Simulation summary

With LDA, we obtain for Ge$_{3}$Sb$_{2}$SeTe$_{5}$ in R3m a density of states N(E) averaged over approximately E$_{F}$ ± 0.4 eV of 0.298 states/eV per atom. Calculations on PtFrF$_{6}$ in R$\bar{3}$m (-1% equibiaxial strain in (0001)) with PET-MAD-S 1.6 (machine-learned potential) (remark: doubtful: it relaxed to a cell whose proportions differ from the given one's by over 8%) yield a lowest q = 0 optical phonon frequency ν$_{opt}$ (minus sign if imaginary) of 64.59 cm⁻¹. With PBEsol, we obtain for Pt$_{2}$CaB$_{2}$C in I4/mmm a density of states N(E) averaged over approximately E$_{F}$ ± 0.2 eV of 0.148 states/eV per atom, a VRH shear modulus G of 74.00 GPa, an aggregate Young's modulus Y (VRH) of 197.0 GPa, a second-order elastic constant C$_{11}$ of 272.5 GPa, a second-order elastic constant C$_{12}$ of 163.4 GPa and a second-order elastic constant C$_{13}$ of 141.3 GPa. With PBEsol, we obtain for NbTi$_{2}$Si$_{2}$ in P4/mbm (+3% uniaxial deformation along [110], cell otherwise fixed) a lowest q = 0 optical phonon frequency ν$_{opt}$ (minus sign if imaginary) of 117.5 cm⁻¹. Calculations on AgNi$_{5}$ in Cmmm with r2SCAN yield a formation energy of 0.19 eV per atom. Calculations on ordered MgS$_{0.2}$Se$_{0.8}$ in Immm with OFR2 yield a volume per atom of 19.4 Å³ per atom. With AFQMC, we obtain for ordered Na$_{0.5}$Li$_{0.5}$S in P$\bar{6}$m2 an atomisation energy per atom of 3.144 eV per atom. Calculations on Zn$_{3}$IrLa$_{4}$ in P4/mmm with PBEsol yield a K$_{0}$ of 64 GPa. With PET-OMAD-S (machine-learned potential), we obtain for NbSiP in P4/nmm (+3% shear, axes [001] and [110]) a lowest q = 0 optical phonon frequency ν$_{opt}$ (minus sign if imaginary) of 139.5 cm⁻¹. With rVV10, we obtain for YK$_{2}$O$_{6}$I in Fm$\bar{3}$m a conduction-band effective mass of 0.57 m₀. With r2SCAN, we obtain for RbKCaSnO4 in P2/m (+1.5% biaxial strain in the (001) plane) a static ε$_{r}$ of 11.4. Calculations on RbClF2 in R-3m with r2SCAN (remark: without LO-TO splitting) yield a top zone-centre optical mode of 457 cm⁻¹. With PBEsol, we obtain for In$_{2}$SbAsS$_{6}$ in Pmn2$_{1}$ a conduction-band effective mass of 0.41 m₀. With PBEsol, we obtain for SnIn$_{2}$AgAu$_{2}$ in P$\bar{4}$m2 a lowest q = 0 optical phonon frequency ν$_{opt}$ (minus sign if imaginary) of 39.09 cm⁻¹. Calculations on MoV$_{2}$TaO$_{6}$ in R3 with r2SCAN+rVV10 (remark: doubtful) yield a volume per atom of 10.9 Å³ per atom. Calculations on FeRuHfSc in F$\bar{4}$3m with r2SCAN yield a density ρ of 9.989 g/cm3, a mean nearest-neighbor separation of 2.738 Å, a cell length a of 6.324 Å and an average Hf-site bond length (8 nearest neighbors) of 2.738 Å. Calculations on GaPdCaBa in R3m with PBEsol yield an electron-phonon resistivity at 300 K of 65.8 micro-ohm cm. With HISS, we obtain for CoIrV$_{6}$ in Pm$\bar{3}$ a computed bandgap of 0.00 eV. With MS-B86bl, we obtain for A15 PtTi$_{3}$ a density of states N(E) averaged over approximately E$_{F}$ ± 0.2 eV of 1.212 states/eV per atom. With r2SCAN, we obtain for SiC in C2/m (-3.6% uniaxial strain along [100], other dimensions held) (remark: without LO-TO splitting) a top zone-centre optical mode of 1007 cm⁻¹. When unstrained SiC (3-layer polytype, F-43m) is measured, the highest zone-centre phonon is 795 cm⁻¹ (Raman). With PBEsol, we obtain for Cu$_{2}$Ru$_{4}$MoW in Amm2 a formation energy of 0.09 eV per atom. With rMS-RPBEl, we obtain for NbTaCN in Imm2 a density of states N(E) averaged over approximately E$_{F}$ ± 0.2 eV of 0.592 states/eV per atom, an avg. Fermi velocity v$_{F}$ of 3.131 10⁵ m/s, an isotropically averaged Drude plasma energy of 4.227 eV and a direction-averaged ρλ of 9.868 10⁻¹⁶ Ω m². Calculations on Sc2GaN3 in I4/mmm (+2% biaxial strain in the (001) plane, other dimensions held) with HSE06 yield a computed minimum vertical band gap of 1.636 eV, an elastic strain energy of 12.28 meV/atom and a mean in-plane stress σ$_{∥}$ (positive = tensile) of 8.643 GPa. Calculations on CuLaP$_{2}$ in I$\bar{4}$m2 (keeping the YCuP$_{2}$ lattice) with HSE06 yield a density of states N(E) averaged over approximately E$_{F}$ ± 0.2 eV of 0.166 states/eV per atom and an avg. Fermi velocity v$_{F}$ of 6.027 10⁵ m/s. Calculations on Zr$_{3}$S$_{4}$Te$_{2}$ in P3m1 (-1% equibiaxial strain in (0001)) with r2SCAN+D3(BJ) yield a computed bandgap of 0.00 eV. Calculations on Sn$_{4}$Si$_{3}$C in P3m1 with HSE06 yield a volume per atom of 24.2 Å³ per atom. Calculations on Cu3Pt in Pm-3m with LDA yield a density of states N(E) averaged over approximately E$_{F}$ ± 0.4 eV of 0.483 states/eV per atom. With r2SCAN, we obtain for ordered Sn$_{0.125}$Ge$_{0.125}$Si$_{0.75}$ in P$\bar{4}$2m (+1.2% equibiaxial strain in (001)) an elastic strain energy of 3.055 meV/atom and a mean in-plane stress σ$_{∥}$ (positive = tensile) of 1.846 GPa. With WC, we obtain for CoTiGe in P$\bar{6}$2m (+1.2% equibiaxial strain in (0001)) a spin polarization around the Fermi energy of 13.49 % and a maximum local spin moment of 0.324 Bohr magnetons. Calculations on AlAuPt$_{2}$ in P4/mmm with optB88-vdW yield a formation energy of -0.58 eV per atom. With PBEsol, we obtain for AlPtZr in P$\bar{6}$2m a formation energy of -1.06 eV per atom. With LDA, we obtain for Al$_{4}$InP$_{4}$Sb in R3m a formation energy of -0.43 eV per atom.